Simulation summary

A15 vanadium-gallium (space group Pm-3n), substitutional aluminum on the gallium site ($\mathrm{Al_{Ga}}$), 1/8 substitution by GGA-PBE => lattice constant a 4.789 Å, mean distance from the doped site to its 12 nearest neighbours 2.672 Å, change in volume per atom 0.163 %
ReAg$_{2}$Cl$_{6}$ (space group R-3) by rev-vdW-DF2 => largest spin moment on one atom 2.261 μB
WSSe (space group P-3m1), nanosheet, 3L by PBE+D3(BJ) (remark: doubtful) => ionization potential 5.19 eV
manganese disulphide (space group P-1) by r2SCAN+D3(BJ) (remark: doubtful) => mean electron mass 4.60 electron masses
cobalt disilicide (space group I4/mmm), biaxially strained by -1.2% in the (001) plane by SCAN => density of states within about 0.4 eV of the Fermi level 0.336 states/eV per atom
MgCu$_{2}$O$_{3}$ (space group Pmmn) by GGA-PBE (remark: doubtful) => net moment 0.05 μB per atom
Cd$_{2}$HgS$_{2}$Se (space group P3m1) by r²SCAN => calculated widest gap near the Fermi level 0.393 eV, calculated gap between filled and empty levels 0.393 eV
Ga$_{2}$AlAs$_{2}$Sb (100) surface (space group I-4m2), 8.4 Å thick film by GGA-PBEsol => electron affinity 4.06 eV
HgInAlO4 (space group R3m) by GGA-PBE => elastic constant C33 275.8 GPa, elastic constant C44 5.83 GPa
TaSiAs (space group P4/nmm), (100) surface, 8.7 Å film by GGA-PBEsol => density of states within about 0.2 eV of the Fermi level 0.477 states/eV per atom
CsRbSnI2Br4 (space group I-4m2) by GGA-PBEsol => density 4.513 g/cm³, mean distance to the nearest neighbour 2.958 Å, lattice constant a 7.843 Å, lattice constant c 10.89 Å, mean distance from I to its nearest neighbour 2.836 Å, mean distance from Br to its nearest neighbour 2.635 Å
GaAlNAs (11-20) surface (space group P3m1), 5.4 Å thick film by r²SCAN => electron affinity 4.58 eV
TaW$_{3}$Se$_{8}$ (space group P-6m2) by rev-vdW-DF2 (remark: doubtful: it includes the strain energy of another functional's geometry) => energy of formation -0.63 eV per atom
InGaPAs (space group P3m1) by rSCAN => calculated widest gap near the Fermi level 0.385 eV, calculated gap between filled and empty levels 0.385 eV
6R-tantalum disulphide (space group R3m), neutral tantalum vacancy (VTa) (site 1 of 2), 24-atom simulation cell by r2SCAN+rVV10 => mean outward shift of the defect site's first shell of neighbours -0.061 Å, largest shift of a host atom 0.109 Å
fcc titanium (001) surface, 12.3 Å thick film by WC (remark: doubtful: it includes the strain energy of another functional's geometry) => surface energy 1.79 J/m² [measured: Ti (P63/mmc): mean surface energy 1.7 J/m²]
zircon-type ZrSiO$_{4}$ (110) surface, 4.7 Å thick film by GGA-PBE => surface energy 1.11 J/m²
Ti$_{4}$CN (100) surface (space group Cmmm), 7.1 Å thick film by r²SCAN => work function 3.66 eV
zircon-type hafnium(IV) silicate by GGA-PBEsol => calculated band gap 5.37 eV [measured: HfSiO4 (amorphous): band gap 6.0 eV]
InGaN$_{2}$, slab model of the (11-20) surface, film thickness ~8 Å, plane indexed on the ordered lattice by r²SCAN => ionization potential 5.50 eV
tetrataenite (NiFe), (101) facet, 6.2 Å thick film by GGA-PBE => mean distance to the nearest neighbour 2.483 Å, distance between the film's outermost nuclei 4.042 Å, shortest distance between two atoms 2.481 Å
ScCu$_{2}$AlO$_{4}$ (11-20) surface (space group P-3m1), 4.5 Å thick film by LDA => surface energy 1.40 J/m²
In$_{6}$P$_{4}$SbAs (space group C2) by HSE06+D3(BJ) => calculated band gap 0.71 eV
ZB indium monophosphide by GGA-PBE => shear modulus (Hill average) 31.38 GPa, Young's modulus (Hill average) 80.10 GPa, elastic constant C11 87.07 GPa, elastic constant C12 45.90 GPa, elastic constant C44 41.63 GPa, Poisson's ratio (Hill average) 0.276 [measured: shear modulus 33 GPa, Young's modulus 86 GPa, C11 101.1 GPa (298 K), C12 57.6 GPa (single crystal, 298 K), C44 46 GPa, Poisson's ratio 0.292 (isotropic average of measured elastic constants)]
KTiSe$_{2}$ (11-20) surface (space group R3m), 7.5 Å thick film by GGA-PBEsol => mean distance to the nearest neighbour 2.635 Å, distance between the film's outermost nuclei 8.001 Å, shortest distance between two atoms 2.401 Å
dinickel phosphide (10-10) surface (space group P-62m), 20.1 Å thick film by r²SCAN => work function 5.01 eV
BaLi$_{2}$GeS$_{4}$ (100) surface (space group I-42m), 16.7 Å thick film by r²SCAN => mean distance to the nearest neighbour 2.400 Å, distance between the film's outermost nuclei 16.01 Å, shortest distance between two atoms 2.192 Å
Al$_{3}$BAs$_{4}$ (space group R3m) by LDA => volume 20.2 Å³ per atom
Ni$_{2}$GeSi (100) surface (space group Pmn2$_{1}$), 10.2 Å thick film by GGA-PBEsol => work function 4.76 eV
Pb$_{5}$S$_{4}$Se (space group C2/m) by GGA-PBE => energy of formation -0.56 eV per atom
cooperite (platinous sulfide), (101) facet, 6.0 Å thick film by GGA-PBE => work function 5.48 eV
RuNiAl$_{2}$, slab model of the (110) surface, ~10 Å thick, outermost Al replaced by Si by GGA-PBEsol => density of states within about 0.2 eV of the Fermi level 0.293 states/eV per atom